How well do first-principles methods describe C2H3Cl3 (P21/c)?

### Volume
| source | value | notes |
|---|---|---|
| r2SCAN+rVV10 | 14.95 Å³/atom | calculated |
| lab | 15.61 Å³/atom | 100 K, diffraction |